First-principles data

Formula  Symmetry  System  experiment  Theory  Result
ZrSi2  -  (110) film, about 7 Å thick  -  DFT (PBEsol)  a-axis lattice constant 3.661 Å; cell parameter along the b axis 7.513 Å; mean NN distance 2.512 Å; thickness between the outermost atoms 6.027 Å
TiTaAl2  Cmmm, no. 65  Zr atom occupying a Ta lattice site, 1 out of 9  -  DFT (PBEsol)  a-axis lattice constant 5.617 Å; cell parameter along the b axis 8.176 Å; c-axis lattice parameter 2.818 Å; ⟨d⟩ from the doped site to its 12 NNs 2.876 Å; relative change in volume per atom 0.908 %
B27-titanium monoboride  -  Nb atom occupying a Ti lattice site, 1 out of 16  -  DFT (r2SCAN)  a-axis lattice constant 6.110 Å; cell parameter along the b axis 3.052 Å; c-axis lattice parameter 4.568 Å; ⟨d⟩ from the doped site to its 7 NNs 2.403 Å; relative change in volume per atom 0.523 %
ordered Sn0.2Si0.8C  R3m, no. 160  Al atom occupying a Si lattice site (site 4 of 4), 1 out of 16  -  DFT (PBE)  a-axis lattice constant 3.192 Å; c-axis lattice parameter 39.60 Å; ⟨d⟩ from the doped site to its 4 NNs 2.003 Å; relative change in volume per atom 0.368 %
Hf3MoN2  C2, no. 5  -  -  DFT (r2SCAN)  a-axis lattice constant 6.221 Å; cell parameter along the b axis 9.113 Å; c-axis lattice parameter 4.263 Å; mass density 12.44 g cm⁻³; mean NN distance 2.138 Å; mean interatomic distance between hafnium and its 3 nearest neighbouring atoms 2.201 Å
SnGe2Si3N8  Pm, no. 6  -  -  DFT (PBEsol)  a-axis lattice constant 7.868 Å; cell parameter along the b axis 3.045 Å; c-axis lattice parameter 7.996 Å; conventional unit-cell parameter β 119.3 deg
Al2Ga3As5  Cm  Sn substituting for Al (site 2 of 2), 1 in 6  -  DFT (PBE)  a-axis lattice constant 7.138 Å; cell parameter along the b axis 4.118 Å; c-axis lattice parameter 16.80 Å; ⟨d⟩ from the doped site to its 4 NNs 2.688 Å; relative change in volume per atom 2.726 %
GeSi4C  P3m1, no. 156  -  -  DFT (r2SCAN)  a-axis lattice constant 3.626 Å; c-axis lattice parameter 9.066 Å
Sb2SSeTe  Pm  -  -  PBE+D3(BJ)  a-axis lattice constant 7.033 Å; cell parameter along the b axis 4.061 Å; c-axis lattice parameter 9.852 Å; mass density 5.867 g cm⁻³; mean NN distance 2.760 Å; conventional unit-cell parameter β 104.1 deg
K3Ta2NbO9  P4/mmm, no. 123  -  -  DFT (PBEsol)  a-axis lattice constant 3.986 Å; c-axis lattice parameter 11.96 Å
SiSe2  Ibam  -  a = 6.003 Å (quoted from Pearson's Handbook, on the paper's own axes)  PBE+D3(BJ)  a-axis lattice constant 5.849 Å; cell parameter along the b axis 9.427 Å; c-axis lattice parameter 5.840 Å
YSc4N5  I4/mmm, no. 139  -  -  DFT (r2SCAN)  a-axis lattice constant 3.254 Å; c-axis lattice parameter 22.88 Å
Sr2NbTiO6  P4/mmm, no. 123  -  -  DFT (PBEsol)  a-axis lattice constant 3.962 Å; c-axis lattice parameter 7.923 Å; mass density 5.502 g cm⁻³; mean NN distance 2.123 Å; mean interatomic distance between titanium and its 6 nearest neighbouring atoms 1.976 Å
CoCuSi2  Pmc21  Pt substituting for Co, 12.5% Pt  -  DFT (PBEsol)  a-axis lattice constant 3.397 Å; cell parameter along the b axis 5.643 Å; c-axis lattice parameter 5.176 Å; ⟨d⟩ from the doped site to its 6 NNs 2.438 Å; relative change in volume per atom 2.014 %
PbAs2O6  P-31m, no. 162  -  a = 4.87, c = 5.49 Å (PbSb2O6 type), density 6.42 g/cm³ (288 K)  DFT (PBE)  a-axis lattice constant 4.980 Å; c-axis lattice parameter 5.558 Å; mass density 6.302 g cm⁻³; mean NN distance 1.954 Å; shortest interatomic contact 1.876 Å
LaRu3Ge2  P6/mmm, no. 191  -  -  DFT (PBEsol)  a-axis lattice constant 5.617 Å; c-axis lattice parameter 3.767 Å; mass density 9.475 g cm⁻³; mean NN distance 2.612 Å; mean interatomic distance between germanium and its 6 nearest neighbouring atoms 2.485 Å
Ti2CN  R-3m  O substituting for C, 1 in 7  -  DFT (LDA)  a-axis lattice constant 2.981 Å; c-axis lattice parameter 14.62 Å; ⟨d⟩ from the doped site to its 6 NNs 2.169 Å; relative change in volume per atom -0.272 %
In2Al5P7  Cm  -  -  DFT (PBE)  a-axis lattice constant 6.894 Å; cell parameter along the b axis 3.980 Å; c-axis lattice parameter 22.91 Å
BeNi  P4/mmm, no. 123  biaxially strained by -0.8% in the (001) plane  -  DFT (PBEsol)  a-axis lattice constant 2.563 Å; c-axis lattice parameter 2.618 Å
Zr2S3Te  P3m1  -  -  PBE+D3(BJ)  a-axis lattice constant 3.595 Å; c-axis lattice parameter 12.51 Å
Cd4SnSiO8  F-43m, no. 216  In atom occupying a Cd lattice site, dopant: In, 25%  -  DFT (PBE)  a-axis lattice constant 9.095 Å; ⟨d⟩ from the doped site to its 6 NNs 2.281 Å; relative change in volume per atom 1.183 %
chalcopyrite copper gallium diselenide  -  -  a = 5.618 Å, density 5.45 g/cm³ (chalcopyrite)  DFT (LDA)  a-axis lattice constant 5.519 Å; c-axis lattice parameter 10.98 Å; mass density 5.784 g cm⁻³; mean NN distance 2.372 Å; shortest interatomic contact 2.358 Å
W2MoSi4Ge2  C2  As substituting for Si (next to 2 Ge, 3 Mo, 3 Si and 2 W), 1 in 12  -  DFT (PBE)  a-axis lattice constant 4.698 Å; cell parameter along the b axis 8.191 Å; c-axis lattice parameter 6.730 Å; ⟨d⟩ from the doped site to its 10 NNs 2.720 Å; relative change in volume per atom 1.237 %
germanium nitride (Ge3N4)  I-43d, no. 220  O atom occupying a N lattice site, 1 out of 16  -  DFT (PBE)  a-axis lattice constant 6.924 Å; ⟨d⟩ from the doped site to its 3 NNs 1.955 Å; relative change in volume per atom 2.025 %